Calculated properties

[DFT (r2SCAN)] Mg2CdWO6 (P21): mass per unit volume = 6.77 g/cm³, energy relative to competing phases = 51 meV atom⁻¹, cohesive energy (E_coh) = 5.34 eV atom⁻¹
[hybrid DFT (HSE06)] Sc2TiO5 (Cmcm): computed direct band gap = 5.03 eV
[DD-r2SCANH with spin-orbit coupling] MgCd2ZnTe4 (No. 82): computed energy gap = 2.23 eV
[DFT (r2SCAN)] NbBe16Sn7Ge8As32 (No. 81) (remark: the magnetic order is undecided): largest atomic magnetic moment = 0.57 μB, magnetic polarization J = 0.01 T, FM stabilisation energy against the most favourable competing order = 0.0 meV per magnetic atom
[DFT (r2SCAN)] MnFe8 (No. 139): elongation of the crystal's equilibrium form = 1.01, flatness of the Wulff construction = 1, Wulff area ratio A_{hkl}/A_total for the dominant form = 23 %, area-averaged γ of the equilibrium crystal shape (ECS) = 2.38 J/m², formation energy of a 5 nm nanoparticle = 0.265 eV atom⁻¹, sphericity of the Wulff shape = 0.97
[DFT (r2SCAN)] Ti3InO (130) (No. 63): DFT-r2SCAN adsorption energy of atomic hydrogen = -1.054 eV
[DFT (r2SCAN)] Zr48Si15Bi (No. 1): bulk modulus B_0 = 116 GPa
[r2SCAN+rVV10, averaged at 300 K] CdAlSbSe (No. 160): average hole effective mass = 0.43 mₑ
[DFT (r2SCAN)] Sc5Te8 (No. 12): volume per atom = 30.8 A^3/atom
[DFT (r2SCAN)] DyNi2P2 (No. 139): volume per atom = 13.8 A^3/atom
[G0W0 with the Bethe-Salpeter equation (from r2SCAN)] Ga2Al4O8(O2) (Pnnm): computed optical bandgap at the G0W0/BSE level = 4.47 eV, lowest G₀W₀-BSE excitation energy at Q = 0 = 4.48 eV, computed exciton binding energy E_b accounted for in the optical band gap = 2.51 eV
[hybrid DFT (HSE06)] TlTaO3 (No. 12): computed direct band gap = 4.21 eV, computed band gap with SOC = 3.66 eV, mass per unit volume = 8.38 g/cm³, energy relative to competing phases = -54 meV atom⁻¹
[r2SCAN, against HSE06's band edges] Sr3W2O9 (No. 15), Cl at an interstitial site: donor energy level below the bottom of the conduction band = 2.81 eV, defect acceptor level above the valence band edge = 1.48 eV, deepest defect level measured from the nearest band edge = 1.48 eV
[DFT (r2SCAN)] CsRh2As2 (001) (No. 139): surface energy per unit area = 0.32 J/m²
[hybrid DFT (HSE06)] Be4TeO7 (No. 216): total magnetic moment per atom = 0.00 μ_B/atom
[DFT (r2SCAN)] Ta6V7 (No. 166), Se at an interstitial site (remark: with the framework broken): Se binding energy (one added atom) = -1.28 eV
[r2SCAN+U] KNiIO6 (No. 149): mass per unit volume = 4.12 g/cm³, energy relative to competing phases = 13 meV atom⁻¹
[DFT (r2SCAN)] Ba4Ce2O7 (No. 64): largest atomic magnetic moment = 0.64 μB, magnetic polarization J = 0.00 T, FM stabilisation energy against the most favourable competing order = -2 meV per magnetic atom
[r2SCAN+rVV10] Na3Sr4Al5 (No. 194): total magnetic moment per atom = 0.00 μ_B/atom
[DFT (r2SCAN)] Zr3O (No. 182): E_surf for the lowest-energy termination of the most easily formed face = 1.76 J/m²
[hybrid DFT (HSE06)] paraelectric LiNbO3 (R-3c): computed direct band gap = 4.07 eV; vs experiment: LiNbO3 (R3c): smallest direct gap 3.8 eV (single crystal, optical absorption)
[DFT (r2SCAN)] Ni21Sb2P6 (110) (No. 225), NM calculation: surface energy per unit area = 1.61 J/m²
[hybrid DFT (HSE06)] In2TeS5 (P1): computed energy gap = 2.59 eV
[hybrid DFT (HSE06)] BaCa2V2O8 (No. 148): computed direct band gap = 5.44 eV
[DFT (r2SCAN)] ZrTi2O6 (No. 136): r2SCAN electronic dielectric constant = 6.12
[r2SCAN+rVV10] K4SnSe4 (001) (No. 62) (remark: perhaps lowered by a distortion): surface energy per unit area = 0.32 J/m²
[DFT (r2SCAN)] BaPdGa2Ge (I4mm): total magnetic moment per atom = 0.00 μ_B/atom
[r2SCANh] Be16OTe8S7 (I-4): formation energy per atom = -0.84 eV atom⁻¹
[DFT (r2SCAN)] HgZn2Te3 (101) (No. 9): surface energy per unit area = 0.25 J/m²
[r2SCAN+rVV10] InGe2SbTe5 (11-20) (No. 156): surface energy per unit area = 0.46 J/m²
[DFT (r2SCAN)] Ga2GeO5 (No. 63): mass per unit volume = 5.64 g/cm³, energy relative to competing phases = 55 meV atom⁻¹, cohesive energy (E_coh) = 4.86 eV atom⁻¹; vs experiment: Ga2GeO5 (Pnnm): density 4.98 g/cm³
[hybrid DFT (HSE06)] rock-salt PbSe (Fm-3m): volume per atom = 29.4 A^3/atom; vs experiment: volume 28.71 Å³/atom (diffraction)